According to DFT-PBEsol, ordered Mg0.5Zn0.5S0.75Se0.25 (R3m) has an atomic volume of 21.6 Å³/atom.
At the TASK level, LaO2 (Fm-3m) shows an electronic DOS in a window of about ±0.2 eV centered on the Fermi energy of 1.901 states/eV per atom and a Fermi velocity averaged over the Fermi surface of 1.626 10⁵ m/s.
At the PBEsol+SOC level, anti-ThCr2Si2-type Er2BiO2 shows an electronic DOS in a window of about ±0.2 eV centered on the Fermi energy of 1.905 states/eV per atom, a maximum local spin moment of 2.564 Bohr magnetons and a largest magnitude of the atomic orbital moment μL of 3.844 Bohr magnetons.
According to DFT-PBEsol, SrMg2InGe (I4mm) has an E_form of -0.41 eV per atom.
According to PBEsol+SOC, VBiTe (Pmn21) (remark: not the ground state) has an electronic DOS in a window of about ±0.2 eV centered on the Fermi energy of 0.745 states/eV per atom, a maximum local spin moment of 1.991 Bohr magnetons and a largest magnitude of the atomic orbital moment μL of 0.036 Bohr magnetons.
At the DFT-r2SCAN level, Cu2Al3 (P-3m1) (+1.2% shear strain between [11-20] and [0001]) shows a wavenumber of the lowest-lying optical phonon at the Brillouin zone centre (negative if imaginary) of 129.6 cm^-1.
According to r²SCAN+SOC, Ta3Nb3As3Sb2P (C2) (biaxially strained by -0.75% in the (001) plane) has an atomic volume of 18.2 Å³/atom.
According to DFT-r2SCAN, Pd7Sb (Fm-3m) has a ρ_calc of 11.59 g/cc, an avg. NN distance rNN of 2.800 angstrom, a lattice parameter a of 7.919 angstrom and a ⟨d⟩ from the Sb site to its 12 NNs of 2.800 angstrom.
According to DFT-r2SCAN, Ag2Zn (I4/mmm) (+2.4% biaxial strain in the (100) plane) (remark: without LO-TO splitting) has a highest Γ-point phonon frequency of 163 cm^-1.
In experiments on WO3 (P21/c), the volume is 13.22 Å³/atom (diffraction). According to B3LYP, WO3 (P-421m) has an atomic volume of 14.2 Å³/atom.
According to DFT-PBEsol, ZnC4H4Se3S (P1) (remark: doubtful: two programs disagree under PBEsol) has an electron effective mass of 1.39 mₑ.
According to PET-MAD-S 1.6 (machine-learned potential), Cd4Hg2S4TeSe (P1) has an atomic volume of 27.6 Å³/atom.
According to rVV10, CdSbO2F (P21/m) (biaxially strained by +0.5% in the (100) plane) has a theoretical band-gap energy of 2.10 eV.
In the lab, Cd0.5Ca0.5O (alloy, Fm-3m) shows an optical gap of 2.83 eV. At the DFT-HSE06 level, CaCdO2 (R-3m) shows a theoretical smallest direct gap of 3.835 eV.
According to DFT (LDA), Hf2RhAu3 (P4mm) (+0.5% strain applied along the [110] axis) has an electronic DOS in a window of about ±0.2 eV centered on the Fermi energy of 0.450 states/eV per atom, a strain energy per atom of 0.359 meV atom⁻¹ and a σ (uniaxial, tension positive) of 1.413 GPa.
At the r²SCAN+rVV10 level, HfPtS2Se2 (C2/m) shows a ⟨d⟩ from the Pt site to its 6 NNs of 2.498 angstrom.
At the r²SCAN+SOC level, BaPt3 (R-3m) shows an atomic volume of 24.6 Å³/atom.
At the rVV10 level, PoCl (C2/m) (biaxially strained by +1.5% in the (001) plane) shows a wavenumber of the lowest-lying optical phonon at the Brillouin zone centre (negative if imaginary) of 30.41 cm^-1.
According to DFT-r2SCAN, GaPS2TeSe (P1) (remark: without LO-TO splitting) has a highest Γ-point phonon frequency of 507 cm^-1.
At the SevenNet-l3i5+D3(BJ) (machine-learned potential) level, SP2O6F2 (P-3) (remark: without LO-TO splitting) shows a highest Γ-point phonon frequency of 1001 cm^-1.
According to DFT-r2SCAN, PNS (I212121) has a static k value of 8.1.
According to DFT-PBEsol, Mg2ScNbO6 (C2/m) has an incompressibility of 179 GPa.
At the DFT-HSE06 level, Na2B2ZrO6 (R-3m) shows a theoretical smallest direct gap of 5.152 eV.
In experiments on unstrained Mg2SiO4 (forsterite, Pnma), the thermal conductivity is 3.3 W/(m K) (ceramic), the thermal conductivity is 5.06 W/(m K) (293 K) and the thermal conductivity is 5.12 W/(m K) (average over directions). According to DFT-PBEsol, magnesium orthosilicate (P-3m1) (biaxially strained by +0.5% in the (0001) plane) has a wavenumber of the lowest-lying optical phonon at the Brillouin zone centre (negative if imaginary) of 147.2 cm^-1, an average lattice thermal conductivity at 300 K of 7.601 W/m-K, a phonon thermal conductivity perpendicular to the c-axis at 300 K of 5.189 W/m-K, a κL along the c axis at 300 K of 12.43 W/m-K and a directionally averaged lattice thermal conductivity at 300 K without isotope scattering of 7.729 W/m-K.
At the DFT-r2SCAN level, ordered InAs0.25P0.75 (Cm) shows an E_form of -0.37 eV per atom.
At the rVV10 level, Ge3Se2S (P-1) (remark: doubtful: it relaxed to a cell whose proportions differ from the given one's by over 8%) shows an E_form of -0.29 eV per atom.
According to r²SCAN+rVV10, BaNiF6 (R-3m) (-1% uniaxial strain along [1-100]) has a theoretical band-gap energy of 2.06 eV.
According to DFT-HSE06, Zr3TaV4Ge4 (I4mm) has a theoretical band-gap energy of 0.00 eV.
At the DFT-PBEsol level, BaZrN2 (I-42d) shows a static k value of 16.8.
At the PBEsol+DMFT level, Ta8CoSi3 (P422) shows a largest paramagnetic-state d-shell local moment at long times of 0.177 Bohr magnetons, a maximum instantaneous local moment of a d shell of 1.471 Bohr magnetons and a quasiparticle mass renormalization of 1.049.
At the DFT (LDA) level, Hf2AlC MAX phase (P63/mmc) (on the lattice of Hf2GaC) shows a theoretical band-gap energy of 0.00 eV.
According to DFT-HSE06, ordered Mg0.5Hg0.5S (R3m) (1 GPa) has a theoretical band-gap energy of 1.69 eV.